Simulation summary

Rb2NbO3F, (100)-oriented film, ~10 Å thick, outermost Rb replaced by Cs by HSE06 hybrid DFT => ionization potential (IP) 4.48 eV
LiTlZnSe2 (space group C2/m), neutral Zn-on-Tl antisite (ZnTl), relative to the pure elements, supercell of 30 atoms by GGA-PBEsol => ΔEf 1.45 eV
BaMg2Bi2 (space group I4/mmm), (101) surface, film thickness 17.6 Å by PET-OMAD-S (machine-learned potential) => surface energy γ 0.50 J/m^2
AuAg4In (space group P3m1) by r2SCAN meta-GGA => lattice parameter a 2.993 Å, lattice parameter c 14.18 Å, ρ 11.22 g/cm³, average distance from each atom to its closest neighbor 2.903 Å, shortest interatomic distance d_min 2.879 Å
TaSn, (001) film, about 11 Å thick by r2SCAN meta-GGA => electron work function 4.08 eV
Cs3Cl2Br (space group P-3m1), (11-20) surface, 9.9 Å film by GGA-PBEsol => CBM depth below vacuum 1.30 eV
Ti5NiGa4 (space group P4/mmm), (110) surface, film thickness 3.9 Å by r2SCAN meta-GGA => DOS spin polarization near EF 7.64 %, max. atomic spin moment ms 0.935 μ_B
RuPdGa2 (space group Fm-3m), (110) surface, 8.5 Å film by HSE06 hybrid DFT (remark: doubtful: it includes the strain energy of another functional's geometry) => surface energy γ 1.29 J/m^2
Ca3Pd9B2Ge (space group P-3) by HSE06 hybrid DFT => density of states within about 0.4 eV of the Fermi energy 0.275 states/eV per atom
HfMoO4 (space group I4_1/amd), (110) surface, film thickness 3.5 Å by HSE06 hybrid DFT => surface energy γ 1.09 J/m^2
Nb6RhAu (space group Pm-3), vanadium substitutional on Nb, sublattice concentration 1/24 by r2SCAN meta-GGA => lattice parameter a 5.168 Å, mean distance between the dopant and its 14 nearest neighbours 2.975 Å, relative change in volume per atom -0.811 %
Ga3B3NAs5 (space group P2) by r2SCAN meta-GGA => lattice parameter a 5.012 Å, unit cell dimension b 5.202 Å, lattice parameter c 7.760 Å
MgCdZnSe3 (space group P3m1), As substitutional on Se (AsSe) (next to 1 Cd and 3 Mg), sublattice concentration 1/12 by r2SCAN meta-GGA (remark: doubtful: the moment doesn't fit the electron count, so bands are partly filled on this k-mesh) => calculated largest Eg near the Fermi energy 1.302 eV, calculated energy gap between occupied and unoccupied states 0.000 eV
Nb3Si2 (space group P4/mbm), (101) surface, 10.8 Å film by HSE06 hybrid DFT => calculated VBM–CBM gap 0.00 eV
Ba2AuP (space group R3m), (11-20) surface, film thickness 4.6 Å by HISS+SOC => ionization potential (IP) 3.44 eV
thortveitite-type YPS, Li substitutional on Si (LiSi), sublattice concentration 1/6 by HSE06 hybrid DFT => calculated largest Eg near the Fermi energy 3.598 eV, calculated energy gap between occupied and unoccupied states 1.351 eV, net magnetic moment of the simulation cell (spin only) 3 μ_B, max. atomic spin moment ms 0.783 μ_B
barium molybdate(VI) (BaMoO4) (space group C2/c), As substitutional on Mo (AsMo), sublattice concentration 1/4 by mBJ => calculated largest Eg near the Fermi energy 3.612 eV, calculated energy gap between occupied and unoccupied states 0.400 eV [measured: undoped BaMoO4 (scheelite, I41/a): optical gap 4.47 eV (powder, ball-milled 30 min at 850 rpm, crystallite size 27 nm, UV-Vis absorption)]
Cu4CrSe4 (space group I-42m), W substitutional on Cr (WCr), sublattice concentration 1/4 by HSE06 hybrid DFT => net magnetic moment of the simulation cell (spin only) 8 μ_B, max. atomic spin moment ms 3.246 μ_B
TiMoSe4, As substitutional on Se (AsSe) (next to 1 Mo and 2 Ti) in a sheet, 12.5% As doping by r2SCAN+rVV10 => density of states within about 0.4 eV of the Fermi energy 0.613 states/eV per atom
lanthanum orthovanadate (LaVO4) (space group I4_1/a), neutral O self-interstitial (O_i), simulation box of 48 atoms by HSE06 hybrid DFT => calculated largest Eg near the Fermi energy 4.390 eV, calculated energy gap between occupied and unoccupied states 4.390 eV [measured: undoped LaVO4 (monoclinic monazite, P21/c): band gap 3.5 eV (powder)]
CoPtAl2 (space group P21) by PET-OMat-S (machine-learned potential) => ΔHf -0.73 eV per atom
RuAsP (space group P2/m), S substitutional on P (SP), 25% S doping by r2SCAN meta-GGA => lattice parameter a 5.245 Å, unit cell dimension b 3.020 Å, lattice parameter c 6.035 Å, mean distance between the dopant and its 4 nearest neighbours 2.448 Å, relative change in volume per atom 1.270 %
LaPtBN (space group P4/nmm), (100) surface, film thickness 3.8 Å by r2SCAN meta-GGA => average distance from each atom to its closest neighbor 1.856 Å, separation of the film's two opposite outermost atomic planes 1.851 Å, shortest interatomic distance d_min 1.443 Å
Ta3Pt4 (space group I4/mmm), (110) surface, film thickness 9.5 Å by r2SCAN meta-GGA => density of states within about 0.2 eV of the Fermi energy 0.569 states/eV per atom
Ta2W2MoRu5 (space group P2/m), neutral Ta vacancy (VTa), simulation box of 30 atoms by GGA-PBEsol => density of states within about 0.4 eV of the Fermi energy 0.555 states/eV per atom
CuC4N2H4Cl2, Hg substitutional on Cu (HgCu) in a sheet, sublattice concentration 1/4 by HSEsol => calculated largest Eg near the Fermi energy 2.753 eV, calculated energy gap between occupied and unoccupied states 2.753 eV, net magnetic moment of the simulation cell (spin only) 3 μ_B, max. atomic spin moment ms 0.689 μ_B
CdZn3Se2Te2 (space group P3m1), (11-20) surface, film thickness 4.2 Å by SevenNet-0 (machine-learned potential) => surface energy γ 0.12 J/m^2
CsRbAg2HfSe4 (space group P2), Sc substitutional on Hf (ScHf), sublattice concentration 1/4 by PET-OMat-S+D3(BJ) (machine-learned potential) => ΔE_sub 0.13 eV
Sc4Ag2CuAl (space group R-3m), (11-20) surface, film thickness 9.5 Å by r2SCAN meta-GGA => density of states within about 0.2 eV of the Fermi energy 0.746 states/eV per atom
In5Al3P7As (space group R3m), neutral In vacancy (site 2 of 5), 64-atom cell by AM05 => max. atomic spin moment ms 0.270 μ_B
V2TiO5 (space group Cmcm), (001) surface, 4.9 Å film by HSE06 hybrid DFT => ionization potential (IP) 4.91 eV
Sc9Ga3O2 (space group P-3m1), neutral Sc vacancy (13-fold site), 28-atom cell by r2SCAN+SOC => density of states within about 0.4 eV of the Fermi energy 0.780 states/eV per atom